Nb4P2O (No. 187) by DFT (PBEsol) => cell parameter a 3.472 Å, cell length c 10.30 Å, mass density 6.941 g/cc, mean NN distance 2.256 Å, shortest O–X distance (X in the first shell) 2.005 Å, longest O bond length in the first coordination shell 2.146 Å
face-centered cubic copper by optB86b-vdW => volume 11.6 Å3/atom; vs measured: volume = 11.79 Å³/atom (293 K, diffraction)
NaNbO3 (sodium niobate) (No. 160), [1-100], [11-20] shear strain component = +6.75% by PET-OMat-S (machine-learned potential) (remark: doubtful: the cells may differ in a second way, such as a distortion that only some of them made, so their differences needn't come from the stated change) => total energy per atom referenced to zero strain 5.767 meV per atom, shear stress σs 2.438 GPa
WMo3 (No. 10) by DFT (PBEsol) => bulk modulus K 292 GPa
Pb2SnTi3O9 (No. 123) by MACE-MPA-0 (machine-learned potential) => formation energy -2.41 eV per atom
Ag3In4 (No. 139), under biaxial strain of +3% in the (001) plane by PET-OMat-S (machine-learned potential) => volume 22.6 Å3/atom
LaGe3 (No. 221) by MACE-MPA-0 (machine-learned potential) => bulk modulus K 73 GPa
LiCu3Al4O8 (No. 5), under biaxial strain of -1.5% in the (010) plane by PBE0 => theoretical band-gap energy 3.63 eV
cubic lithium bismuthide by PW91 => theoretical band-gap energy 0.40 eV; vs measured: band gap = 0.7 eV (thermal gap)
TaWSSe3 (No. 156), biaxially strained by +1.5% in the (0001) plane, cell otherwise fixed by r²SCAN+rVV10 => density of states N(E) averaged over approximately EF ± 0.2 eV 0.405 states/eV per atom, total energy per atom referenced to zero strain 6.979 meV per atom, average of the two in-plane principal stresses (tension taken as positive) 3.551 GPa
ZrSiO4 (zirconium silicate) (No. 113) by DFT (PBE) (remark: doubtful) => GH 88.46 GPa, aggregate Young's modulus Y (VRH) 232.5 GPa, elastic stiffness constant C44 49.45 GPa; vs measured: ZrSiO4 (phase not stated): Young's modulus = 195 GPa (298 K); ZrSiO4 (zircon, I41/amd): shear modulus = 98.5 GPa (293 K, resonant ultrasound spectroscopy)
Sb2STe2 (No. 160), biaxially strained by +2.25% in the (0001) plane, cell otherwise fixed by PBE+D3 => theoretical minimum direct band gap 0.456 eV
CdSn3O4 (Pmm2), at 4.5 GPa by DFT-LDA (remark: doubtful) => density of states N(E) averaged over approximately EF ± 0.2 eV 0.137 states/eV per atom
NbRuCoAl (No. 99), +2% uniaxial deformation along [001] by r2SCAN meta-GGA (remark: without LO-TO splitting) => maximum zone-center phonon frequency (no LO-TO splitting) 366 cm^-1
AlN (aluminum nitride) (No. 225), under biaxial strain of +1.6% in the (111) plane by r2SCAN meta-GGA => volume 8.4 Å3/atom; vs measured: unstrained AlN (P63mc): volume = 10.43 Å³/atom (diffraction)
Sc2InN3 (No. 164) by r2SCAN meta-GGA => volume 11.8 Å3/atom
fcc erbium by LAK => magnetic moment per atom 3.30 μB/atom; vs measured: Er (P63/mmc): saturation moment per atom = 9 μB
rhombohedral double perovskite Ba2BiSbO6, under biaxial strain of +1.6% in the (10-10) plane by MACE-MPA-0 (machine-learned potential) => total energy per atom referenced to zero strain 2.879 meV per atom, average of the two in-plane principal stresses (tension taken as positive) 2.368 GPa
Sb4Se3Te3, sheet, +2.25% uniaxial strain along a shortest lattice vector, other dimensions held by HSE06@PBE => theoretical band-gap energy 0.84 eV
InGaPAs (No. 115), under biaxial strain of -3.6% in the (110) plane by DFT (PBE) (remark: without LO-TO splitting) => maximum zone-center phonon frequency (no LO-TO splitting) 338 cm^-1
CdZnTe2 (No. 166) by DFT (PBEsol) => formation energy -0.20 eV per atom
CdZnSe2 (No. 156) by r2SCAN meta-GGA => mass density 5.416 g/cc, mean NN distance 2.521 Å, cell parameter a 4.156 Å, cell length c 13.77 Å, average nearest-neighbor distance at the 4-coordinate Se site 2.560 Å
oldhamite (calcium sulfide), +2% uniaxial deformation along [001] by GLLB-SC => theoretical minimum direct band gap 5.507 eV; vs measured: unstrained CaS (NaCl type, Fm-3m): smallest direct gap = 5.34 eV (single crystal, 2 K, direct gap at X point)
rock-salt KCl (Fm-3m) by PBE+D3(BJ) => mean electronic dielectric constant ε∞ 2.345, direction-averaged n(0) 1.532, birefringence n∥ − n⊥ relative to the optic axis 0.000; vs measured: electronic permittivity = 2.1 (NaCl type, infrared reflectivity oscillator fit), refractive index = 1.49 (at 1064 nm)
alpha-gallium, +0.8% uniaxial deformation along [010] by DFT (PBEsol) => volume 19.5 Å3/atom; vs measured: unstrained Ga (Cmce): volume = 19.59 Å³/atom (diffraction)
Mn (Im-3m) by DFT (PBE) (remark: not the ground state) => bulk modulus K 245 GPa; vs measured: Mn (I-43m): bulk modulus = 131 GPa (powder, X-ray diffraction in a diamond anvil cell to 42 GPa)
Ga4PAs2Sb (No. 6) by PET-MAD-S 1.6 (machine-learned potential) => formation energy -0.37 eV per atom
tetragonal silicon disulfide (No. 122) by r²SCAN+D3(BJ) => lowest zone-center optical phonon frequency (negative if imaginary) 130.2 cm^-1
TiWO5 (No. 9), under biaxial strain of +2.4% in the (100) plane by DFT (PBE) (remark: doubtful) => effective mass of electrons 1.63 m_0
TaW2Mo2C5 (No. 156) by DFT (PBEsol) => density of states N(E) averaged over approximately EF ± 0.2 eV 0.290 states/eV per atom
La3YO6 (No. 6), under biaxial strain of -1% in the (001) plane by BLYP => total energy per atom referenced to zero strain 0.814 meV per atom, average of the two in-plane principal stresses (tension taken as positive) -0.740 GPa
HgZn3S4 (P3m1), +1.5% biaxial strain in the (0001) plane, other dimensions held by DFT (PBEsol) => effective mass of electrons 0.10 m_0